Simulation summary

## tetragonal Ti2Ir9Ni intermetallic [#123]
PBEsol results
N(E) within ~0.4 eV of E_F: 0.933 states/eV per atom

## monoclinic MgHf4S8 (magnesium hafnium sulfide) [#12], v_Hf^{0} (site 2 of 2), periodic cell with 26 atoms
HSE06 results
N(E) within ~0.4 eV of E_F: 0.001 states/eV per atom

## cubic Ba4CaTa3O12 (barium calcium tantalum oxide) [#229], C_O (next to 1 Ta), dopant: C, 4.17%
TM results
N(E) within ~0.4 eV of E_F: 0.012 states/eV per atom

## trigonal Ca3PdIn3Ge2 (calcium palladium indium germanide) [#157], As_Ge, 1/6 substitution
PBEsol results
remark: doubtful: the k-mesh, or the interpolation on it, may be too coarse
N(E) within ~0.4 eV of E_F: 0.284 states/eV per atom

## orthorhombic AlFe19Si12 (aluminum iron silicide) [#38]
r²SCAN results
N(E) within ~0.4 eV of E_F: 0.623 states/eV per atom
spin polarization near the Fermi level: -55.39 %
maximum site-projected spin moment: 2.311 μB

## tetragonal Cu3AsSe4 [#121], Ag_As, 1/4 substitution
r²SCAN results
N(E) within ~0.4 eV of E_F: 0.471 states/eV per atom

## fct CoPt
HSE03 results
remark: doubtful: it relaxed to a cell whose proportions differ from the given one's by over 8%
N(E) within ~0.4 eV of E_F: 0.398 states/eV per atom
spin polarization near the Fermi level: -41.69 %
maximum site-projected spin moment: 2.458 μB
expt.: ordered moment = 1.7 μB (for Co, on a powder)

## YCu2Al3 [P6/mmm], Ca substituting for Y, 1 in 6
r²SCAN+D3(BJ)+SOC results
N(E) within ~0.4 eV of E_F: 0.245 states/eV per atom

## L12 PdCu3 [#221], Sb_Pd, 1/8 substitution
r²SCAN+SOC results
N(E) within ~0.4 eV of E_F: 0.284 states/eV per atom

## tetragonal CaIrAl4Si2 (calcium iridium aluminum silicide) [#123], Si_Al^{0}, periodic cell with 32 atoms
OFR2 results
N(E) within ~0.4 eV of E_F: 0.227 states/eV per atom

## tetragonal Ru6CoCuAl8 intermetallic [#123], Au_Co, 1/4 substitution
PBEsol results
N(E) within ~0.4 eV of E_F: 0.585 states/eV per atom

## delafossite PdCoO2 [#166], Ca_Co, 1/7 substitution
HISS results
remark: doubtful
N(E) within ~0.4 eV of E_F: 0.067 states/eV per atom

## tetragonal MnFe3 intermetallic [#123]
rev-vdW-DF2+SOC results
N(E) within ~0.4 eV of E_F: 1.138 states/eV per atom
maximum site-projected spin moment: 2.233 μB
magnitude of the largest atomic orbital magnetic moment: 0.050 μB

## tetragonal Mn3N2 (manganese nitride) [#123], O_N, 1/16 substitution
PBEsol results
N(E) within ~0.4 eV of E_F: 0.637 states/eV per atom
spin polarization near the Fermi level: 1.91 %
total spin magnetic moment of the cell: 0.325 μB
maximum site-projected spin moment: 2.632 μB

## monoclinic Y6RhZn intermetallic [#12]
HSE06 results
N(E) within ~0.4 eV of E_F: 0.941 states/eV per atom

## trigonal CoAu2AgIn intermetallic [#156], Ru_Co, 1/6 substitution
PBEsol results
N(E) within ~0.4 eV of E_F: 0.805 states/eV per atom
spin polarization near the Fermi level: -43.82 %
maximum site-projected spin moment: 1.389 μB

## orthorhombic Fe2HfSi2 (iron hafnium silicide) [#57]
PBEsol+SOC results
N(E) within ~0.4 eV of E_F: 0.650 states/eV per atom
maximum site-projected spin moment: 1.003 μB
magnitude of the largest atomic orbital magnetic moment: 0.043 μB

## cubic Ba2RuAlO6 (barium ruthenium aluminum oxide) [#225], v_O^{0}, periodic cell with 30 atoms
PBEsol results
remark: not the ground state; doubtful: two programs disagree under PBEsol
N(E) within ~0.4 eV of E_F: 0.300 states/eV per atom
spin polarization near the Fermi level: -40.05 %
total spin magnetic moment of the cell: 8.997 μB
maximum site-projected spin moment: 1.599 μB

## tetragonal VPd12Ag3 intermetallic [#123], Va_Ag^{0} (site 2 of 2), periodic cell with 32 atoms
PBEsol results
N(E) within ~0.4 eV of E_F: 1.034 states/eV per atom

## L12 TiPd3 [Pm-3m], W substituting for Ti, 1 in 8
PBEsol results
N(E) within ~0.4 eV of E_F: 1.044 states/eV per atom

## rhombohedral MgY3Sc3Se8 (magnesium yttrium scandium selenide) [#166], v_Se^{0} (6-fold site), periodic cell with 30 atoms
LDA results
N(E) within ~0.4 eV of E_F: 0.340 states/eV per atom

## trigonal Ca3AuAl3Ge2 (calcium gold aluminum germanide) [#157], v_Ca^{0}, periodic cell with 27 atoms
v2-sregTM results
N(E) within ~0.4 eV of E_F: 0.296 states/eV per atom

## tetragonal TaPt12In3 intermetallic [#123], Ge_In (site 1 of 2), 1/6 substitution
r²SCAN+SOC results
N(E) within ~0.4 eV of E_F: 0.423 states/eV per atom

## hexagonal LaPd2Al3 intermetallic [#191], In_Al, dopant: In, 16.7%
WC results
N(E) within ~0.4 eV of E_F: 0.483 states/eV per atom

## In [I4/mmm]
r²SCAN results
N(E) within ~0.4 eV of E_F: 0.398 states/eV per atom

## Ag3ZrSe4 [Fmm2]
HSE06 results
N(E) within ~0.4 eV of E_F: 0.565 states/eV per atom

## triclinic Sc6SbAs3S2 [#2], N_i^{0}, periodic cell with 36 atoms
r²SCAN results
N(E) within ~0.4 eV of E_F: 0.303 states/eV per atom

## CaPd2Sb [Pnma], La substituting for Ca, 1 in 8
HSE06 results
N(E) within ~0.4 eV of E_F: 0.233 states/eV per atom

## orthorhombic RhPd14Ag intermetallic [#38]
r²SCAN+D3(BJ) results
N(E) within ~0.4 eV of E_F: 1.266 states/eV per atom
spin polarization near the Fermi level: -35.67 %
maximum site-projected spin moment: 1.364 μB

## tetragonal Mo2VO6 (molybdenum vanadium oxide) [#136], Va_O^{0} (site 1 of 2), periodic cell with 36 atoms
r²SCAN+rVV10 results
N(E) within ~0.4 eV of E_F: 0.398 states/eV per atom
spin polarization near the Fermi level: 45.95 %
total spin magnetic moment of the cell: 8.803 μB
maximum site-projected spin moment: 1.371 μB

## orthorhombic ordered La4SbSe2.5S0.5 [#69], pair in the close arrangement
optPBE-vdW results
N(E) within ~0.4 eV of E_F: 0.632 states/eV per atom

## cubic NbW3 intermetallic [#225], Nb_W^{0} (next to 4 Nb and 4 W), periodic cell with 32 atoms
MS1 results
N(E) within ~0.4 eV of E_F: 0.424 states/eV per atom